A sheet of monoclinic platinum ditelluride (space group C2/m) (1-layer-thick film) was studied in HSE06+D3(BJ), where its theoretical direct gap Eg,dir equals 1.534 eV. As measured, PtTe2 (layered 1T, P-3m1) has a band gap of 0.5 eV (monolayer, scanning tunneling spectroscopy).